Task: estimate the PBEsol result for FeGe2 (space group Fmmm) (at 10 GPa).
Answer: lattice parameter along the a axis 4.798 Å, b 8.069 Å, unit-cell parameter c 8.084 Å, calculated density 8.535 g cm⁻³, average distance from each atom to its closest neighbor 2.445 Å and shortest bond length from Fe to its first coordination sphere 2.399 Å
Measurements on FeGe2 (tetragonal, I4/mcm) at ambient pressure find a density of 7.7 g/cm³.

Task: estimate the PBEsol result for rhombohedral BaTiO3 (space group R3m) (+1.5% uniaxial strain along [0001]).
Answer: lattice parameter along the a axis 5.640 Å, unit-cell parameter c 7.045 Å, calculated density 5.985 g cm⁻³, average distance from each atom to its closest neighbor 2.062 Å, shortest bond length from Ba to its first coordination sphere 2.781 Å and d$_{max}$ from Ba to its first coordination shell 2.936 Å
When unstrained BaTiO3 (R3m) is measured, a = 5.656, c = 6.953 Å (diffraction). When unstrained BaTiO3 (tetragonal, P4mm) is measured, the density is 6.02 g/cm³ (calculated from crystal structure).

Task: estimate the PBE result for cobalt monoxide (space group I$\bar{4}$m2, No. 119).
Answer: lattice parameter along the a axis 3.205 Å, unit-cell parameter c 4.404 Å, calculated density 5.500 g cm⁻³ and average distance from each atom to its closest neighbor 1.944 Å
In the lab, CoO (phase not stated) shows a density of 6.45 g/cm³ (cubic).

Q: What does r2SCAN give for HfNb$_3$O$_8$ (space group Immm, No. 71)?
A: The lattice parameter along the a axis is 6.056 Å, the b is 6.815 Å, the unit-cell parameter c is 6.965 Å, the calculated density is 6.761 g cm⁻³, the average distance from each atom to its closest neighbor is 2.022 Å and the shortest bond length from Hf to its first coordination sphere is 2.087 Å.

Task: estimate the r2SCAN result for W$_3$GeSi$_5$ (space group Fmm2, No. 42) (-3% uniaxial strain along [001]).
Answer: lattice parameter along the a axis 4.598 Å, b 13.79 Å, unit-cell parameter c 7.626 Å, calculated density 10.50 g cm⁻³, average distance from each atom to its closest neighbor 2.528 Å and shortest bond length from Si to its first coordination sphere 2.511 Å

Task: estimate the PBE result for TiNbN$_2$ (space group P3m1, No. 156).
Answer: lattice parameter along the a axis 3.207 Å, unit-cell parameter c 5.706 Å, calculated density 5.517 g cm⁻³ and average distance from each atom to its closest neighbor 1.976 Å

Task: estimate the PBE result for Hf2WVO8 (space group C2/m) (-3% biaxial strain in the (001) plane).
Answer: lattice parameter along the a axis 9.317 Å, b 6.080 Å, unit-cell parameter c 4.974 Å, calculated density 8.482 g cm⁻³, average distance from each atom to its closest neighbor 1.994 Å and shortest bond length from W to its first coordination sphere 1.949 Å

Q: What does PBEsol give for bismuth cobaltite (space group P4mm, No. 99) (at 6 GPa)?
A: The lattice parameter along the a axis is 3.669 Å, the unit-cell parameter c is 3.963 Å, the calculated density is 9.832 g cm⁻³ and the average distance from each atom to its closest neighbor is 1.945 Å.

Task: estimate the PBEsol result for Ga$_2$AlAs$_3$ (space group P$\bar{4}$m2, No. 115) (+3% biaxial strain in the (110) plane).
Answer: lattice parameter along the a axis 4.028 Å, unit-cell parameter c 17.55 Å, calculated density 4.571 g cm⁻³, average distance from each atom to its closest neighbor 2.487 Å, shortest bond length from Al to its first coordination sphere 2.485 Å and d$_{max}$ from Al to its first coordination shell 2.485 Å

Q: What does PBE give for HfZr$_5$N$_6$ (space group P$\bar{6}$m2, No. 187)?
A: The lattice parameter along the a axis is 3.180 Å, the unit-cell parameter c is 16.44 Å, the calculated density is 8.289 g cm⁻³ and the average distance from each atom to its closest neighbor is 2.288 Å.

Task: estimate the PBEsol result for La$_2$MnAlO$_6$ (space group P4/mmm, No. 123) (at 10 GPa).
Answer: lattice parameter along the a axis 3.760 Å, unit-cell parameter c 7.464 Å, calculated density 7.172 g cm⁻³, average distance from each atom to its closest neighbor 2.019 Å, shortest bond length from Al to its first coordination sphere 1.834 Å and d$_{max}$ from Al to its first coordination shell 1.880 Å

Q: What does r2SCAN+D3(BJ) give for ordered Sb$_2$Se$_{0.5}$Te$_{2.5}$ (space group P1, No. 1) (+3% biaxial strain in the (100) plane)?
A: The lattice parameter along the a axis is 4.190 Å, the b is 7.555 Å, the unit-cell parameter c is 10.83 Å, the calculated density is 6.011 g cm⁻³, the average distance from each atom to its closest neighbor is 2.941 Å and the shortest bond length from Sb to its first coordination sphere is 2.747 Å.

Task: estimate the PBEsol result for Cd$_5$S$_2$Se$_2$Te (space group I4mm, No. 107).
Answer: lattice parameter along the a axis 3.956 Å, unit-cell parameter c 28.77 Å, calculated density 6.724 g cm⁻³ and average distance from each atom to its closest neighbor 2.696 Å

Q: What does PBEsol give for In$_3$AuSn (space group Cm, No. 8) (+1.2% biaxial strain in the (001) plane)?
A: The lattice parameter along the a axis is 22.37 Å, the b is 3.539 Å, the unit-cell parameter c is 3.121 Å, the calculated density is 9.006 g cm⁻³, the average distance from each atom to its closest neighbor is 3.016 Å and the shortest bond length from Sn to its first coordination sphere is 3.121 Å.

Task: estimate the LDA result for TiNiAl (space group Amm2, No. 38).
Answer: lattice parameter along the a axis 7.808 Å, b 4.927 Å, unit-cell parameter c 8.256 Å, calculated density 5.585 g cm⁻³ and average distance from each atom to its closest neighbor 2.449 Å

Task: estimate the r2SCAN result for Ti$_3$TaIrCu$_5$ (space group Amm2, No. 38) (at 8 GPa).
Answer: lattice parameter along the a axis 4.379 Å, b 4.374 Å, unit-cell parameter c 13.99 Å, calculated density 10.34 g cm⁻³, average distance from each atom to its closest neighbor 2.556 Å and mean Ta-site bond distance (CN = 14) 2.797 Å

Q: What does PBEsol give for AuCuIn (space group P6$_3$/mmc, No. 194)?
A: The lattice parameter along the a axis is 4.542 Å, the unit-cell parameter c is 5.550 Å, the calculated density is 12.57 g cm⁻³ and the average distance from each atom to its closest neighbor is 2.673 Å.

Task: estimate the r2SCAN result for Pd$_7$Ga$_3$ (space group C2/m, No. 12).
Answer: lattice parameter along the a axis 13.62 Å, b 4.067 Å, unit-cell parameter c 5.478 Å, calculated density 10.81 g cm⁻³, average distance from each atom to its closest neighbor 2.538 Å and β (conventional cell) 105.1 deg
In the lab, Pd7Ga3 (C2/m) shows a = 13.595, b = 4.055, c = 5.443 Å (powder XRD, on the paper's own axes).

Q: What does LDA give for potassium silicofluoride (space group Fm$\bar{3}$m, No. 225) (-1% biaxial strain in the (111) plane)?
A: The lattice parameter along the a axis is 7.758 Å, the calculated density is 3.134 g cm⁻³, the average distance from each atom to its closest neighbor is 1.927 Å, the shortest bond length from K to its first coordination sphere is 2.738 Å, the d$_{max}$ from K to its first coordination shell is 2.770 Å and the ε$_⊥$ (normal to the (111) plane) is 0.881 %.
In experiments on unstrained K2SiF6 (K2PtCl6 type, Fm-3m), a = 8.17 Å. In experiments on unstrained K2SiF6 (cubic, Fm-3m), the density is 2.665 g/cm³ (290 K).

Task: estimate the PBE result for MgCu2-type YFe$_2$.
Answer: lattice parameter along the a axis 7.274 Å, calculated density 6.925 g cm⁻³, average distance from each atom to its closest neighbor 2.720 Å, shortest bond length from Y to its first coordination sphere 3.016 Å and d$_{max}$ from Y to its first coordination shell 3.150 Å
As measured, it has a = 7.357 Å (C15 cubic Laves phase, 300 K, powder XRD).

Q: What does PBEsol give for B2 BeCo?
A: The lattice parameter along the a axis is 2.576 Å, the calculated density is 6.603 g cm⁻³ and the average distance from each atom to its closest neighbor is 2.231 Å.
In the lab, it shows a = 2.62 Å (cP2) and a density of 6.307 g/cm³ (X-ray density).

Task: estimate the PBE+U result for Li$_2$CdVF$_7$ (space group Imma, No. 74).
Answer: lattice parameter along the a axis 7.354 Å, b 11.02 Å and unit-cell parameter c 7.054 Å

Task: estimate the PBEsol result for ordered SnS$_{0.125}$Te$_{0.875}$ (space group Pmmm, No. 47) (-2% biaxial strain in the (100) plane).
Answer: lattice parameter along the a axis 4.449 Å, b 8.585 Å, unit-cell parameter c 12.20 Å, calculated density 6.683 g cm⁻³, average distance from each atom to its closest neighbor 3.009 Å and shortest bond length from Sn to its first coordination sphere 2.880 Å

Q: What does r2SCAN+D3(BJ) give for ruthenium(VIII) oxide (space group C2/c, No. 15) (-1.6% uniaxial strain along [001])?
A: The lattice parameter along the a axis is 9.152 Å, the b is 4.321 Å, the unit-cell parameter c is 8.139 Å, the calculated density is 3.796 g cm⁻³, the average distance from each atom to its closest neighbor is 1.688 Å and the shortest bond length from O to its first coordination sphere is 1.688 Å.
In experiments on unstrained RuO4 (monoclinic, C2/c), the density is 3.29 g/cm³ (298 K).